DFT results

GdCo3B2 (space group P6/mmm) (-3% uniaxial strain along [0001]) was studied in SevenNet-l3i5 (machine-learned potential), where its energy relative to the unstrained cell equals 3.427 meV/atom and its uniaxial stress, positive in tension equals -3.241 GPa.
Within vdW-DF, boron arsenide (space group P63/mmc) (+4.5% uniaxial strain along [11-20]) is found to have a volume of 21.4 Å³/atom. As measured, unstrained BAs (F-43m) has a volume of 13.63 Å³/atom (diffraction).
intermetallic Mn2Ni3Au3 (space group P-4m2) was studied in MACE-MPA-0 (machine-learned potential), where its elastic constant C44 equals 70.92 GPa.
Within PBE+D3(BJ), CdI2-type hafnium diselenide (-1.5% biaxial strain in the (0001) plane) is found to have a strain normal to the (0001) plane of 0.546 %.
Within r2SCAN meta-GGA, MgZnSi2As4 (space group I-4) (-1.2% uniaxial strain along [110]) is found to have a lattice constant c of 10.96 Å, a density of 4.143 g/cm³, a mean distance to the nearest neighbour of 2.398 Å, a shortest distance from Si to its first shell of neighbours of 2.356 Å, a longest distance from Si to its first shell of neighbours of 2.371 Å and a mean transverse strain of 0.340 %.
Within DFT (PBE), CoCuInSb (space group Pmn21) (+1.2% biaxial strain in the (001) plane) is found to have a longest distance from Sb to its first shell of neighbours of 2.742 Å and a strain normal to the (001) plane of -1.122 %.
berlinite (aluminum phosphate) (+3% uniaxial strain along [11-20]) was studied in WC, where its calculated smallest direct gap equals 5.794 eV.
Within PET-OMAD-S (machine-learned potential), ordered Ta0.5Nb0.5C (space group R-3m) (+2.4% biaxial strain in the (0001) plane) is found to have a volume of 11.2 Å³/atom.
Ge3SnO8 (space group P2/m) was studied in HSE06@PBE, where its calculated band gap equals 3.11 eV.
Ba3InCoO6 (space group R-3c) was studied in PBE+U, where its formation energy equals -2.44 eV/atom.
Within DFT-LDA, indium copper oxide (InCuO) (space group Aem2) is found to have a density of states within about 0.4 eV of the Fermi level of 0.190 states/eV per atom.
Within DFT (PBEsol), ordered Ga0.5Al0.5As (space group P3m1) (-1.6% biaxial strain in the (0001) plane) is found to have a lowest optical phonon at the zone centre (negative if imaginary) of 58.68 cm⁻¹.
Within DFT-LDA, rubidium cadmium scandium nitride (RbCdScN2) (space group P-4m2) is found to have an elastic constant C13 of 16.01 GPa, an elastic constant C33 of 87.10 GPa, an elastic constant C44 of 3.01 GPa and a Poisson's ratio (Hill average) of 0.344.
lanthanum titanium scandium oxide (La2TiScO6) (space group P4/mmm) was studied in MS2, where its calculated band gap equals 0.00 eV.
Cd3PAs (space group P-6m2) was studied in PBE+D3, where its formation energy equals 0.01 eV/atom.
Within WC, intermetallic AgCuAuSn (space group F-43m) (remark: doubtful) is found to have a density of states within about 0.2 eV of the Fermi level of 0.220 states/eV per atom.